DFT results

## CsCl-type NiGa
RPBE results
lattice parameter a: 2.945 Å
experiment: a = 2.88 Å (CsCl type)

## Be3Al2Si6O18 beryl
DFT (PBEsol) results
lattice parameter a: 9.239 Å
cell length c: 9.244 Å
experiment: a = 9.21, c = 9.17 Å (beryl, emerald variety)

## CuHg(SeO3)2 in P21/c
LAK results
lattice parameter a: 7.671 Å
lattice parameter b: 10.529 Å
cell length c: 7.595 Å
β: 94.70 deg

## MgGa2S4 in C2/c
HSEsol results
lattice parameter a: 12.741 Å
lattice parameter b: 22.480 Å
cell length c: 6.360 Å
β: 108.55 deg

## pyrite FeS2 in Pa-3
DFT (PBE) results
lattice parameter a: 5.404 Å
experiment: a = 5.4 Å (pyrite, polycrystal, natural mineral in ore, XRD Rietveld refinement)

## scheelite SrWO4 in I41/a
r2SCAN+D4 results
lattice parameter a: 5.424 Å
cell length c: 11.892 Å
experiment: a = 5.419, c = 11.955 Å (scheelite, 303 K, X-ray powder diffraction)

## BaPd(IO3)4 in P1
r2SCAN meta-GGA results
lattice parameter a: 5.835 Å
lattice parameter b: 7.374 Å
cell length c: 8.109 Å
angle between the b and c axes: 105.35 deg
β: 94.36 deg
γ: 112.66 deg

## AlSb in F-43m
BLYP results
lattice parameter a: 6.315 Å
experiment: a = 6.136 Å (zincblende, 298 K)

## kesterite-type Cu2ZnGeS4
DFT (PBE) results
lattice parameter a: 5.360 Å
cell length c: 10.648 Å
experiment: a = 5.342, c = 10.51 Å (X-ray diffraction)

## KAl3(SO4)2(OH)6 in R-3m
PBE+D3 results
lattice parameter a: 7.019 Å
cell length c: 17.198 Å
experiment: a = 6.981, c = 17.331 Å (alunite)

## CsLu7Se11 in Cmce
optB88-vdW results
lattice parameter a: 15.933 Å
lattice parameter b: 13.918 Å
cell length c: 19.590 Å
experiment: a = 15.849, b = 13.858, c = 19.509 Å (293 K, diffraction, on the paper's own axes)

## Th7Rh3 in P63mc
B3LYP results
lattice parameter a: 10.162 Å
cell length c: 6.442 Å
experiment: a = 10.031, c = 6.287 Å (D102)

## AuSe in C2/m
optB88-vdW results
lattice parameter a: 8.252 Å
lattice parameter b: 3.761 Å
cell length c: 6.500 Å
β: 106.80 deg
experiment: a = 8.355, b = 3.663, c = 6.262 Å (X-ray diffraction, on the paper's own axes)

## Zn3P2S8 in P-4n2
vdW-DF-cx results
lattice parameter a: 7.712 Å
cell length c: 9.084 Å
experiment: a = 7.823, c = 9.053 Å (diffraction)

## D023 HfAl3
vdW-DF-cx results
lattice parameter a: 3.979 Å
cell length c: 17.092 Å
experiment: a = 3.988, c = 17.14 Å (powder X-ray diffraction)

## cubic GaV4Se8
BEEF-vdW results
lattice parameter a: 10.309 Å
experiment: a = 10.141 Å (cubic lacunar spinel, powder, 300 K, x-ray diffraction)

## ThOS in P4/nmm
revTPSS results
lattice parameter a: 3.968 Å
cell length c: 6.756 Å
experiment: a = 3.963, c = 6.747 Å (tetragonal)

## KFeO2 in Pbca
DFT (PBE) results
lattice parameter a: 5.664 Å
lattice parameter b: 11.329 Å
cell length c: 15.966 Å
experiment: a = 5.6, b = 11.26, c = 15.941 Å (320 K, neutron powder diffraction, on the paper's own axes)

## stephanite (Ag5SbS4)
r2SCANh results
lattice parameter a: 7.790 Å
lattice parameter b: 12.431 Å
cell length c: 8.808 Å
experiment: a = 7.873, b = 12.467, c = 8.583 Å (diffraction, on the paper's own axes)

## Li2B4O7 in I41cd
r2SCAN+D4 results
lattice parameter a: 9.408 Å
cell length c: 10.327 Å
experiment: a = 9.479, c = 10.29 Å (tetragonal, single crystal)

## Na3WO4Cl in P4/nmm
vdW-DF2 results
lattice parameter a: 7.585 Å
cell length c: 5.394 Å
experiment: a = 7.518, c = 5.36 Å (293 K, diffraction)

## Cs2SO4 in Pnma
vdW-DF-cx results
lattice parameter a: 8.258 Å
lattice parameter b: 6.210 Å
cell length c: 10.885 Å
experiment: a = 8.239, b = 6.256, c = 10.937 Å (diffraction, on the paper's own axes)

## K2NiF4-type Sr2TiO4
DFT (PBE) results
lattice parameter a: 3.919 Å
cell length c: 12.656 Å
experiment: a = 3.886, c = 12.592 Å (tetragonal layered perovskite, reference powder diffraction card, X-ray diffraction)

## L12 FeNi3 in Pm-3m
B3LYP results
lattice parameter a: 3.594 Å
experiment: a = 3.552 Å (Cu3Au (L1_2) type, ordered state)

## NaCl-type LiI
revPBE results
lattice parameter a: 6.127 Å
experiment: a = 6 Å (diffraction)

## FeB-type YPt in Pnma
DFT (PBE) results
lattice parameter a: 7.078 Å
lattice parameter b: 4.524 Å
cell length c: 5.586 Å

## CsSmCdSe3 in Cmcm
vdW-DF3-opt2 results
lattice parameter a: 4.301 Å
lattice parameter b: 15.736 Å
cell length c: 11.180 Å
experiment: a = 4.3, b = 15.779, c = 11.201 Å (153 K, diffraction, on the paper's own axes)

## RuGa2 in Fddd
DFT (PBE) results
lattice parameter a: 4.784 Å
lattice parameter b: 8.270 Å
cell length c: 8.758 Å
experiment: a = 8.19, c = 8.712 Å (orthorhombic TiSi2 type, ceramic, powder XRD, on the paper's own axes)

## beryllonite (NaBePO4) in P21/c
RPBE results
lattice parameter a: 8.352 Å
lattice parameter b: 8.028 Å
cell length c: 16.773 Å
β: 119.75 deg

## B2 TmZn
revPBE results
lattice parameter a: 3.553 Å
experiment: a = 3.51 Å

## delta-AlO(OH) in Pmn21
vdW-DF3-opt2 results
lattice parameter a: 2.848 Å
lattice parameter b: 4.227 Å
cell length c: 4.732 Å
experiment: a = 2.832, b = 4.224, c = 4.713 Å (diffraction, on the paper's own axes)

## MnV2O4 in Fd-3m
BLYP results
lattice parameter a: 8.572 Å
experiment: a = 8.522 Å (cubic spinel, 298 K)